First-principles data

[r²SCAN] Li2AgSb (F-43m, #216): theoretical VBM–CBM gap = 0.76 eV
[PBE] ordered In0.5Ga0.5Bi (P4/mmm, #123), +3% isotropic strain within the (001) plane: volume = 29.0 Å³/atom
[r²SCANh] ordered Sr0.75Ca0.25Se (Cmmm, #65): theoretical smallest direct gap = 3.215 eV
[PBE] Pt4Zn3Ge3 (P2/m): volume = 17.0 Å³/atom
[MACE-MPA-0 (machine-learned potential)] HfPbCSn (P3m1, #156) (remark: without LO-TO splitting): ω_max(Γ) = 570 1/cm
[PBE+D3(BJ)] antimony(III) telluride (Sb2Te3) (Pnma, #62), +2% isotropic strain within the (100) plane: strain energy = 4.913 meV/atom, half-trace of the in-plane stress tensor (compression negative) = 1.222 GPa
[PBE] In2GaAlO6 (P-6m2, #187) (remark: without LO-TO splitting): ω_max(Γ) = 701 1/cm
[PBEsol] ScTaPb2 (Amm2, #38): E_f = 0.16 eV atom⁻¹
[r²SCAN] InGeSbTe4 (I-4m2, #119): E_f = -0.08 eV atom⁻¹
[optB88-vdW] ordered Hf0.75Zr0.25O2 (P1, #1): me* = 1.39 m0
[PBE+D3(BJ)] vanadium disulfide (VS2) (P-3m1, #164): density = 3.974 g/cm3, average nearest-neighbor distance = 2.338 Å, unit cell dimension a = 3.147 Å, unit-cell parameter c = 5.606 Å, mean V-site bond distance (CN = 6) = 2.338 Å; vs measured: a = 3.231, c = 5.709 Å (powder, 5 K, synchrotron X-ray diffraction)
[r²SCAN] TiW2NbC4 (Pmm2, #25), at 15 gigapascals: unit cell dimension a = 2.924 Å, lattice constant b = 5.570 Å, unit-cell parameter c = 5.090 Å, density = 11.15 g/cm3, average nearest-neighbor distance = 2.161 Å, minimum distance from Nb to its nearest neighbors = 2.213 Å